Simulation summary

Compound, Symmetry, System, Theory, Remark, Result, observed
TiYO3, Pm-3m, -, r²SCAN, -, "near-Fermi-level density of states (DOS, window half-width ≈ 0.2 eV) 0.381 states/eV per atom", -
Zr2CN, C2/m, "+3.6% biaxial strain in the (001) plane, other dimensions held", PBE, -, "near-Fermi-level density of states (DOS, window half-width ≈ 0.2 eV) 0.282 states/eV per atom; E_strained − E_unstrained 53.07 meV per atom; average in-plane stress (tensile positive) 17.31 GPa", -
W2Ti, I4/mmm, -, PBEsol, -, "near-Fermi-level density of states (DOS, window half-width ≈ 0.2 eV) 0.977 states/eV per atom; Fermi-surface average of v_F 4.252 10⁵ m/s", -
ordered TiSi0.75Ge0.25, P2/m, "biaxially strained by +1% in the (001) plane, cell otherwise fixed", PBE, -, "near-Fermi-level density of states (DOS, window half-width ≈ 0.2 eV) 0.559 states/eV per atom; E_strained − E_unstrained 1.705 meV per atom; average in-plane stress (tensile positive) 2.575 GPa", -
LiSc2Ga2, P4/mbm, +1.2% biaxial strain in the (100) plane, PBE, -, "near-Fermi-level density of states (DOS, window half-width ≈ 0.2 eV) 0.759 states/eV per atom; E_strained − E_unstrained 1.687 meV per atom; average in-plane stress (tensile positive) 1.257 GPa", -
Sn2Cu3Ni3, Pm, -, PBEsol, -, "near-Fermi-level density of states (DOS, window half-width ≈ 0.2 eV) 0.523 states/eV per atom", -
tetragonal monostrontium ruthenate, I4/mcm, +3% [110] uniaxial strain, LDA, -, "near-Fermi-level density of states (DOS, window half-width ≈ 0.2 eV) 0.749 states/eV per atom; degree of spin polarisation around E_F -13.85 %; largest single-site spin moment (m_max) 0.854 μB", "unstrained SrRuO3 (Pnma): ordered moment = 1.4 μB (for Ru, neutron powder diffraction)"
alpha-MoB2, P6/mmm, on the lattice of TaB2, LDA, -, "near-Fermi-level density of states (DOS, window half-width ≈ 0.2 eV) 0.505 states/eV per atom; Fermi-surface average of v_F 6.370 10⁵ m/s", -
GeNiSi, F-43m, -, PBEsol, -, "near-Fermi-level density of states (DOS, window half-width ≈ 0.2 eV) 0.331 states/eV per atom; Fermi-surface average of v_F 7.556 10⁵ m/s", -
B5N3As2, Imm2, -, LAK, -, "near-Fermi-level density of states (DOS, window half-width ≈ 0.2 eV) 0.015 states/eV per atom", -
PtCo, Imm2, -, PBE, -, "near-Fermi-level density of states (DOS, window half-width ≈ 0.2 eV) 1.039 states/eV per atom; degree of spin polarisation around E_F -57.81 %; largest single-site spin moment (m_max) 1.937 μB", "PtCo (CuAuI type, P4/mmm): ordered moment = 1.6 μB (for Co, atomically ordered)"
niobium monophosphide, P63/mmc, -, r²SCAN, -, "near-Fermi-level density of states (DOS, window half-width ≈ 0.2 eV) 0.438 states/eV per atom; Hill shear modulus 109.7 GPa; Hill-averaged Young's modulus 276.0 GPa; total energy with respect to the I41md structure 71.17 meV per atom; Poisson's ratio (Voigt–Reuss–Hill average) 0.258; polycrystalline longitudinal sound velocity 7.216 km s⁻¹", -
GaNi2La2As, Imm2, -, LDA, -, "near-Fermi-level density of states (DOS, window half-width ≈ 0.2 eV) 0.630 states/eV per atom", -
ordered Ga0.5Al0.5Bi, P3m1, "uniaxial [0001] strain of -4.5%, laterally clamped", PBEsol, -, "near-Fermi-level density of states (DOS, window half-width ≈ 0.2 eV) 0.057 states/eV per atom; E_strained − E_unstrained 18.53 meV per atom; uniaxial stress (tension positive) -4.252 GPa", -
Ga2AsBi, P-4m2, at 2 GPa, LDA (VWN), -, "near-Fermi-level density of states (DOS, window half-width ≈ 0.2 eV) 0.414 states/eV per atom; Fermi-surface average of v_F 9.833 10⁵ m/s", -
Au, Im-3m, -, PBE, -, "near-Fermi-level density of states (DOS, window half-width ≈ 0.2 eV) 0.294 states/eV per atom; Fermi-surface average of v_F 13.67 10⁵ m/s", -
BiFePb2O6, P4/mmm, -, RPBE, doubtful, "near-Fermi-level density of states (DOS, window half-width ≈ 0.2 eV) 0.203 states/eV per atom; degree of spin polarisation around E_F -16.37 %", -
CuRu, Cmmm, -, PBE, -, "near-Fermi-level density of states (DOS, window half-width ≈ 0.2 eV) 1.288 states/eV per atom; Fermi-surface average of v_F 3.521 10⁵ m/s", -
ZnAg3Mg2, R-3m, -, PBE, -, "near-Fermi-level density of states (DOS, window half-width ≈ 0.2 eV) 0.361 states/eV per atom", -
elemental antimony, Pm-3m, -, LDA, -, "near-Fermi-level density of states (DOS, window half-width ≈ 0.2 eV) 0.472 states/eV per atom; Fermi-surface average of v_F 16.28 10⁵ m/s", -
MoReTe4, -, sheet, PBE, -, "near-Fermi-level density of states (DOS, window half-width ≈ 0.2 eV) 0.369 states/eV per atom", -
Pb4Pt, Ccce, with the lattice vectors of PtSn4, rVV10, -, "near-Fermi-level density of states (DOS, window half-width ≈ 0.2 eV) 0.375 states/eV per atom", -
MoVNa2O4, C2/m, under biaxial strain of +1.5% in the (010) plane, PBEsol, doubtful, "near-Fermi-level density of states (DOS, window half-width ≈ 0.2 eV) 0.384 states/eV per atom; degree of spin polarisation around E_F 2.44 %; largest single-site spin moment (m_max) 1.371 μB; E_strained − E_unstrained 3.674 meV per atom; average in-plane stress (tensile positive) 4.097 GPa", -
FeMnLa2O6, Fm-3m, -, PBE+U, -, "near-Fermi-level density of states (DOS, window half-width ≈ 0.2 eV) 0.327 states/eV per atom; degree of spin polarisation around E_F -16.29 %; largest single-site spin moment (m_max) 4.024 μB", -
HgMnSeTe, R-3m, -, LDA, -, "near-Fermi-level density of states (DOS, window half-width ≈ 0.2 eV) 0.569 states/eV per atom; degree of spin polarisation around E_F -33.89 %; largest single-site spin moment (m_max) 2.573 μB", -
TaNb2W4Al, P4/mmm, -, LDA (VWN), -, "near-Fermi-level density of states (DOS, window half-width ≈ 0.2 eV) 0.869 states/eV per atom", -
Ge5Si2C, P3m1, under biaxial strain of +1% in the (0001) plane, r²SCAN, -, "near-Fermi-level density of states (DOS, window half-width ≈ 0.2 eV) 0.058 states/eV per atom", -
AlNiCo2, C2/m, -, PBEsol, -, "near-Fermi-level density of states (DOS, window half-width ≈ 0.2 eV) 1.299 states/eV per atom; Fermi-surface average of v_F 2.103 10⁵ m/s; degree of spin polarisation around E_F -58.86 %; largest single-site spin moment (m_max) 1.220 μB; directionally averaged bare plasma frequency 5.062 eV; direction-averaged resistivity scaling figure of merit (ρ_0λ) 6.822 10⁻¹⁶ Ω m²", -
NbVS4, -, "ultrathin sheet, under an in-plane biaxial strain of +4%", optB86b-vdW, -, "near-Fermi-level density of states (DOS, window half-width ≈ 0.2 eV) 0.586 states/eV per atom; degree of spin polarisation around E_F -43.28 %; largest single-site spin moment (m_max) 0.877 μB", -
HgGeSb2, R3m, +1.6% [0001] uniaxial strain, PBEsol, -, "near-Fermi-level density of states (DOS, window half-width ≈ 0.2 eV) 0.335 states/eV per atom; E_strained − E_unstrained 1.268 meV per atom; uniaxial stress (tension positive) 0.788 GPa", -
Al2CuCo, P4/mmm, external pressure of 5 GPa, PBE, -, "near-Fermi-level density of states (DOS, window half-width ≈ 0.2 eV) 0.381 states/eV per atom; Fermi-surface average of v_F 5.539 10⁵ m/s; degree of spin polarisation around E_F 2.23 %; largest single-site spin moment (m_max) 0.473 μB", -
ordered NbAs0.5P0.5, Imm2, -, TPSS, doubtful, "near-Fermi-level density of states (DOS, window half-width ≈ 0.2 eV) 0.177 states/eV per atom", -